Simulation summary

When In2NP (Cm) is calculated with DFT (r2SCAN), the atomic volume is 20.2 A^3/atom.
We ran PET-MAD-S 1.6+D3(BJ) (machine-learned potential) on tetragonal CuAgCs₂Br₆ (I4/mmm, no. 139) (+2% isotropic strain within the (001) plane) and found that its atomic volume is 31.8 A^3/atom.
When orthorhombic TaYN₂O (Pmc2₁, no. 26) (P = 10 GPa) is calculated with hybrid DFT (HSE06), the atomic volume is 11.9 A^3/atom.
When monoclinic Ga₂AlCu₃Te₆ (Cm, no. 8) (ordered, space group Cm, 53% unlike pairs) is calculated with DFT (r2SCAN), the atomic volume is 27.4 A^3/atom.
When orthorhombic SbNO₂F₆ (Cmmm, no. 65) (P = 8 GPa) is calculated with r²SCAN+D3(BJ), the atomic volume is 10.8 A^3/atom.
We ran hybrid DFT (HSE06) on tetragonal Cu₄Y₂As₅ (I4/mmm, no. 139) (under uniaxial strain of -0.8% in the [110] direction) and found that its atomic volume is 17.8 A^3/atom.
When rhombohedral CaPb₂B₆O₁₂ (R-3, no. 148) is calculated with DFT (r2SCAN), the atomic volume is 12.0 A^3/atom.
When hexagonal ordered GaTe₀.₅Se₀.₅ (P6₃mc, no. 186) (+0.8% isotropic strain within the (0001) plane) is calculated with rev-vdW-DF2, the atomic volume is 28.2 A^3/atom.
When FePtF6 (P-31c) (spins alternating (0001) planes) is calculated with DFT (PBEsol), the atomic volume is 12.3 A^3/atom.
When hexagonal Ni₃ScB₂ (P6/mmm, no. 191) is calculated with vdW-DF2, the atomic volume is 11.2 A^3/atom.
When tetragonal Pb₂Mn₂Ba (I4/mmm, no. 139) is calculated with DFT (r2SCAN), the atomic volume is 28.3 A^3/atom.
When C28H16N2 (C2/c) is measured, the volume is 10.38 Å³/atom (190 K, diffraction). When monoclinic C₂₈H₁₆N₂ (C2/c, no. 15) is calculated with r²SCAN+D3(BJ) (remark: doubtful: the cell isn't fully relaxed), the atomic volume is 10.0 A^3/atom.
When tetragonal ordered Mg₀.₅Zn₀.₅Pd (P4/mmm, no. 123) (ordered, space group P4/mmm, 67% unlike pairs) is calculated with r²SCAN+SOC, the atomic volume is 14.6 A^3/atom.
When SrAuAs (P-6m2) (+1.2% biaxial strain in the (0001) plane) is calculated with PET-OMAD-S (machine-learned potential), the atomic volume is 24.7 A^3/atom.
We ran DFT (r2SCAN) on cubic ordered Mg₀.₇₅Cd₀.₂₅IrRhAl (P-43m, no. 215) and found that its atomic volume is 14.1 A^3/atom.
We ran SG4 on La4Zn2Mg (R-3m) and found that its atomic volume is 28.1 A^3/atom.
We ran hybrid DFT (HSE06) on hexagonal HfTi₄SiN₂ (P-6m2, no. 187) and found that its atomic volume is 13.4 A^3/atom.
We ran DFT (PBEsol) on orthorhombic BiSnCu₂Au₂ (Cmmm, no. 65) and found that its atomic volume is 18.7 A^3/atom.
We ran PET-OMat-S (machine-learned potential) on hexagonal Al₂Cr (P6/mmm, no. 191) and found that its atomic volume is 13.8 A^3/atom.
We ran DFT (PBEsol) on trigonal Al₆Cu₃Ir (P3m1, no. 156) and found that its atomic volume is 14.9 A^3/atom.
We ran DFT (r2SCAN) on orthorhombic ordered Hf₂TiSi₀.₅Ge₁.₅ (Amm2, no. 38) (under uniaxial strain of -1.2% in the [100] direction) and found that its atomic volume is 17.6 A^3/atom.
When half-Heusler ErNiBi (F-43m) is calculated with HSEsol, the atomic volume is 21.1 A^3/atom.
When trigonal Ge₄SiC (P3m1, no. 156) (-2% isotropic strain within the (0001) plane) is calculated with SG4, the atomic volume is 17.6 A^3/atom.
When rhombohedral Ni₂ZrSrSb₂ (R3m, no. 160) is calculated with SevenNet-0 (machine-learned potential), the atomic volume is 23.3 A^3/atom.
In the lab, unstrained WCo3 (P63/mmc) shows a volume of 11.69 Å³/atom (diffraction). We ran HSEsol on D019 WCo3 (P63/mmc) (+2.4% biaxial strain in the (0001) plane) (remark: doubtful) and found that its atomic volume is 11.6 A^3/atom.
We ran EAM (force field) on hexagonal Co₁₃Ti₃ (P-6m2, no. 187) and found that its atomic volume is 12.2 A^3/atom.
When rhombohedral Sc₄YN₅ (R-3m, no. 166) (under uniaxial strain of -1% in the [1-100] direction) is calculated with DFT (r2SCAN), the atomic volume is 12.0 A^3/atom.
When orthorhombic Sn₃Cu₂AuPd₆ (Pmmm, no. 47) (-1.5% isotropic strain within the (010) plane) is calculated with SevenNet-0 (machine-learned potential), the atomic volume is 16.2 A^3/atom.
When monoclinic TiSi₄C₄Sn (Cm, no. 8) is calculated with PET-MAD-S 1.6 (machine-learned potential), the atomic volume is 13.6 A^3/atom.
When tetragonal AlFe₃Ti₂ (P4/mmm, no. 123) (under uniaxial strain of +3% in the [001] direction) is calculated with PET-OMat-S (machine-learned potential), the atomic volume is 12.7 A^3/atom.
We ran SevenNet-l3i5 (machine-learned potential) on monoclinic ordered Ba₀.₅Sr₁.₅LaO₃ (C2, no. 5) and found that its atomic volume is 18.1 A^3/atom.
When cubic SnRuLa₃ (Pm-3m, no. 221) (P = 2 GPa) is calculated with optPBE-vdW, the atomic volume is 31.6 A^3/atom.